Task: estimate the MN15-L result for a Te substitutional on Bi (site 3 of 3) in monoclinic Y4SbBi3 [P2/c] (doped with 16.7% tellurium).
Answer: density of states within about 0.4 eV of the Fermi energy 0.218 states/eV per atom

Q: What does DFT (r2SCAN) give for the (010) surface of SnSiGe2 [Pmc21] (14.2 Å film, hydrogen-capped)?
A: The ionization potential (IP) is 4.30 eV.

Task: estimate the DFT (r2SCAN) result for a Ge substitutional on P in tetragonal ordered AlP0.25As0.75 [I-42m] (1 in every 5 substituted).
Answer: cell length a 5.649 Å, lattice parameter c 11.26 Å, average of the 4 shortest interatomic distances from the doping site 2.444 Å and relative change in volume per atom 0.841 %

Q: What does optB88-vdW give for a neutral Ca vacancy in a sheet of CaO4Cl2 (28 atoms per supercell, pure elements as reference)?
A: The formation enthalpy is 9.48 eV.

Q: What does mBEEF give for Mg3MnSn2Br18 [P-1]?
A: The magnetization M is 0.12 Bohr magnetons per atom.

Q: What does optB86b-vdW give for an Au substitutional on Al (site 1 of 3) in orthorhombic MnAl6 (1 in every 24 substituted) (remark: doubtful: it includes the strain energy of another functional's geometry)?
A: The substitutional energy is -0.16 eV.

Q: What does DFT (PBEsol) give for monoclinic Mo3FeAl2C2 [Cm]?
A: The density of states within about 0.4 eV of the Fermi energy is 0.597 states/eV per atom.

Task: estimate the DFT (PBEsol) result for cubic ZrPtIn [F-43m] (remark: doubtful: the average over energy may be far from the value at the Fermi level itself, and can even change the other way).
Answer: density of states within about 0.4 eV of the Fermi energy 1.223 states/eV per atom

Q: What does DFT (r2SCAN) give for tetragonal PbGe3 [I-42d]?
A: The density of states within about 0.4 eV of the Fermi energy is 0.078 states/eV per atom.

Task: estimate the GAM result for the (010) surface of beta-B2O3 [Cmc21] (9.2 Å film).
Answer: conduction band minimum below the vacuum level 0.99 eV

Task: estimate the PET-MAD-S 1.6 (machine-learned potential) result for a Ta substitutional on Pt (11-fold site) in trigonal diplatinum silicide [P31m] (1 in every 18 substituted).
Answer: substitutional energy 0.28 eV

Q: What does DFT (PBEsol) give for the (010) facet of monoclinic HfW3C4 [C2/m] (7.8 Å thin film)?
A: The surface energy per unit area is 3.08 J m⁻².

Q: What does AM05 give for triclinic silver(I) disulfate [P-1]?
A: The calculated largest energy gap near the Fermi level is 2.088 eV and the calculated E_LUMO − E_HOMO is 2.088 eV.

Q: What does HISS give for a neutral native Sr interstitial in hexagonal Sr4Zn2AlSi5 [P-6m2] (36 atoms per supercell)?
A: The density of states within about 0.4 eV of the Fermi energy is 0.266 states/eV per atom.

Q: What does DFT (r2SCAN) give for a neutral native Pd interstitial in tetragonal TiPd5Si [P4/mmm] (28 atoms per supercell)?
A: The density of states within about 0.4 eV of the Fermi energy is 0.331 states/eV per atom.

Q: What does DFT (PBEsol) give for the (101) facet of tetragonal NiCuIn4 [P4/mmm] (10.7 Å thin film) (remark: doubtful)?
A: The density of states within about 0.2 eV of the Fermi energy is 0.493 states/eV per atom.

Q: What does r2SCAN+D3(BJ) give for a two-dimensional (2D) nanosheet of rhombohedral BiSbSe2Te [R3m] (number of layers: 2)?
A: The calculated direct band gap is 0.921 eV.
Measurements on bulk BiSbSe2Te (tetradymite solid solution, R-3m) find a band gap of 0.3 eV (77 K, scanning tunneling spectroscopy).

Task: estimate the DFT (r2SCAN) result for AgSnInSe3 [Cmcm].
Answer: cell length a 3.949 Å, cell length b 14.26 Å, lattice parameter c 10.95 Å, calculated density 6.230 g/cm^3, average nearest-neighbor distance 2.642 Å and closest atom–atom distance 2.544 Å

Task: estimate the MACE-MPA-0 (machine-learned potential) result for a neutral Se vacancy (site 1 of 5) in trigonal ordered Sn0.6Ge0.4Se2 [P-3m1] (45 atoms per supercell, pure elements as reference) (remark: doubtful: it includes the strain energy of another functional's geometry).
Answer: formation enthalpy 1.03 eV

Q: What does HSEsol give for orthorhombic CaAuBi [Cmc21] (remark: doubtful: the average over energy may be far from the value at the Fermi level itself, and can even change the other way)?
A: The density of states within about 0.4 eV of the Fermi energy is 0.112 states/eV per atom.

Q: What does DFT (r2SCAN) give for neutral Ag on the Ga site (site 2 of 3) in tetragonal Mg2AgGa8 [P4/mmm] (33 atoms per supercell)?
A: The density of states within about 0.4 eV of the Fermi energy is 0.334 states/eV per atom.

Task: estimate the DFT (r2SCAN) result for a neutral Ba vacancy in tetragonal BaAgAl3 [I4mm] (25 atoms per supercell).
Answer: avg. 1NN radial relaxation around the defect (+ outward, − inward) -0.031 Å and maximum host-atom displacement 0.082 Å

Q: What does hybrid DFT (HSE06) give for the (110) facet of cubic caesium silver iron chloride [Fm-3m] (14.3 Å thin film) (remark: not the ground state)?
A: The magnetization M is 0.50 Bohr magnetons per atom.

Q: What does r2SCAN+D3(BJ) give for Sn substituting for In (site 4 of 6) in In3GaSe2S2 [P3m1] (1 in 18)?
A: The cell length a is 3.883 Å, the lattice parameter c is 32.92 Å, the average of the 4 shortest interatomic distances from the doping site is 2.682 Å and the relative change in volume per atom is 0.575 %.